Computed values

As2Te3 [C2/m, monoclinic] by LDA (remark: doubtful: a label or description may not fit the structure that was computed) → compression modulus 45 GPa; vs observed: As2Te3 (R-3m): bulk modulus 37 GPa (295 K, synchrotron powder XRD in a diamond anvil cell)
BaBiCdF [P4/nmm, tetragonal] by GGA-PBEsol → C33 42.18 GPa, C44 7.03 GPa, Poisson's ratio (Voigt–Reuss–Hill average) 0.353, longitudinal wave velocity of the polycrystalline aggregate 2.751 km s⁻¹, isotropic aggregate VS 1.311 km s⁻¹, ΘD (elastic) 148.1 K
Mn3Ni6PdPt2 [Pmm2, orthorhombic] by SevenNet-l3i5 (machine-learned potential) → shear modulus (VRH average) 72.72 GPa, Young's modulus (Voigt–Reuss–Hill average) 191.5 GPa, Poisson's ratio (Voigt–Reuss–Hill average) 0.316, longitudinal wave velocity of the polycrystalline aggregate 4.938 km s⁻¹, isotropic aggregate VS 2.559 km s⁻¹, ΘD (elastic) 366.2 K
Cd6HfO8 [Fm-3m], at 2 GPa by GW (G₀W₀@r2SCAN) → theoretical lowest direct band-gap energy E_dir 1.306 eV
ScZn2Ga [Cmcm] by r²SCAN → cell volume per atom 16.5 Å3/atom
D03-ordered AlFe3 by optB88-vdW → magnetic moment per atom 1.47 Bohr magnetons per atom; vs observed: saturation moment per atom 1.3 μB
Al3In3S2Te4 [Cm, monoclinic] by r2SCAN+D3(BJ) → Al-site bond length averaged over the 4 nearest neighbours 2.553 Å
C6F8O4 [P-1] by B3PW91 → theoretical electronic band gap 4.76 eV
Hg2GeSiAs4 [P1] by r²SCAN (remark: doubtful: it includes the strain energy of another functional's geometry) → ΔE vs. I-4 order 85.95 meV/atom
N2OSSb2Th4 [C222, orthorhombic], on the lattice of Th4N2Bi2SO by sX-LDA → theoretical electronic band gap 0.50 eV
C2H8N4O3 [P21/c, monoclinic], at 1 GPa by PET-OMat-S+D3(BJ) (machine-learned potential) → lowest zone-center optical phonon frequency (negative if imaginary) 56.99 cm^-1
Al4CO4 [Cmc21], -1% uniaxial strain along [100] by r²SCAN → median of the optical transition energies 9.808 eV, E_strain 0.929 meV/atom, uniaxial stress (+ tensile, − compressive) -2.326 GPa
Al8CoCu4Rh3 [Imm2, orthorhombic] by GGA-PBEsol → theoretical electronic band gap 0.00 eV
CoNi5Si3 [I-4m2, tetragonal], on the lattice of CoPt5Si3 by GGA-PBEsol → electronic density of states near the Fermi level (within about 0.2 eV) 0.612 states/eV per atom, shear modulus (VRH average) 33.07 GPa, Young's modulus (Voigt–Reuss–Hill average) 84.93 GPa, C11 118.6 GPa, C12 31.26 GPa, C13 48.33 GPa
As3CsMgZn3 [Pmm2, orthorhombic], on the lattice of CsCdZn3As3 by HSE → photon energy at which the absorption coefficient reaches 10 μm⁻¹ 2.607 eV, reflectance at 589 nm 31.17 %, refractive index at 589 nm 3.522, extinction coefficient at 589 nm 0.143, refractive index at 193 nm 1.165, extinction coefficient at 193 nm 2.398
CsCl-type InRh [Pm-3m, cubic], +1.5% uniaxial strain along [111], other dimensions held by HSE → electronic density of states near the Fermi level (within about 0.2 eV) 0.349 states/eV per atom, average Fermi velocity 7.658 10⁵ m/s
Au2CTa2 [R-3m, rhombohedral] by GGA-PBEsol → electronic density of states near the Fermi level (within about 0.2 eV) 0.510 states/eV per atom, shear modulus (VRH average) 62.68 GPa, Young's modulus (Voigt–Reuss–Hill average) 171.1 GPa, C11 267.8 GPa, C12 163.0 GPa, C13 180.6 GPa
C20H16Br4FeS8Se8 [P-1, triclinic], +1% uniaxial strain along [010] by optB88-vdW → electronic density of states near the Fermi level (within about 0.4 eV) 0.129 states/eV per atom, spin polarization around the Fermi energy -42.16 %, largest atomic spin magnetic moment 3.580 μB
CaFeN3 [Cmcm, orthorhombic] by RPA@r2SCAN → formation enthalpy -0.19 eV per atom
FeTaTi2 [P4/mmm, tetragonal] by MACE-MPA-0 (machine-learned potential) → shear modulus (VRH average) 38.70 GPa, Young's modulus (Voigt–Reuss–Hill average) 107.2 GPa, C11 232.8 GPa, C12 108.6 GPa, C13 132.3 GPa, C33 194.4 GPa
CdI2-type PdTe2, +0.75% shear strain between [0001] and [1-100] by r²SCAN (remark: doubtful) → average Fermi velocity 6.247 10⁵ m/s
Co2NiPd [P4/nmm, tetragonal] by LDA → magnetic moment per atom 1.07 Bohr magnetons per atom
AgBC4N4 [P-43m, cubic] by HSE03 → theoretical electronic band gap 5.77 eV
FeCo2Rh [Pnma] by v2-sregTM → magnetic moment per atom 1.67 Bohr magnetons per atom